| Compound | Space group | System | experiment | Functional | Remark | Result |
|---|---|---|---|---|---|---|
| TaTiK2O6 | Fm-3m | - | - | r2SCAN | - | average volume per atom 12 Å³/atom |
| InTi2ScC | P4/mmm | - | - | LDA | - | mean density of states in a window of roughly ±0.2 eV centred on E_F 0.651 states/eV per atom |
| AgAu2In2 | P-3m1 | - | - | LDA | - | mean density of states in a window of roughly ±0.2 eV centred on E_F 0.270 states/eV per atom |
| Ba8SiGe3O16 | Pm | - | - | HSE06 | - | average volume per atom 17 Å³/atom |
| δ-SnAu | - | uniaxially strained by +0.5% along [11-20] | unstrained SnAu (P63/mmc): volume 22.35 Å³/atom (diffraction) | PBEsol | doubtful: the k-mesh, or the interpolation on it, may be too coarse | average volume per atom 23 Å³/atom |
| Sr4ZnS5 | I4/mmm | - | - | r2SCAN | - | reciprocal of the direction-averaged inverse hole effective mass 0.871 m_0 |
| InGa4Al3Sb8 | R3m | - | - | PET-OMat-S (machine-learned potential) | - | average volume per atom 31 Å³/atom |
| PdRu | R-3m | - | - | r2SCAN | - | mean NN distance 2.702 Å; unit-cell edge length a 2.702 Å; unit-cell edge length c 13.42 Å; Ru-site bond length averaged over the 12 nearest neighbours 2.714 Å |
| Al2NiCo2 | R3m | - | - | PBEsol | - | B_0 183 GPa |
| MoW4Ta2 | R-3m | - | - | PBEsol | - | mean density of states in a window of roughly ±0.2 eV centred on E_F 0.395 states/eV per atom |
| AlTi | Pnma | - | - | r2SCAN+rVV10 | - | mean density of states in a window of roughly ±0.2 eV centred on E_F 0.559 states/eV per atom |
| PtSrP2 | P2/m | - | - | PBEsol | - | B_0 79 GPa |
| CsNaMg2P2 | P4mm | - | - | CAM-B3LYP | - | calculated smallest direct gap 4.575 eV |
| VSc2C2 | C2/c | - | - | r2SCAN+SOC | - | average volume per atom 14 Å³/atom |
| delta-Al3Pd2 | - | - | - | optB88-vdW | - | frequency of the lowest Γ-point optical mode (negative values denote imaginary frequencies) 128.6 cm⁻¹ |
| Pd3PtSr2 | R-3m | +1.6% equibiaxial strain in (10-10), other strain components zero | - | r2SCAN | - | mean density of states in a window of roughly ±0.2 eV centred on E_F 0.454 states/eV per atom; E_strained − E_unstrained 7.059 meV/atom; mean in-plane normal stress in the tension-positive convention 3.342 GPa |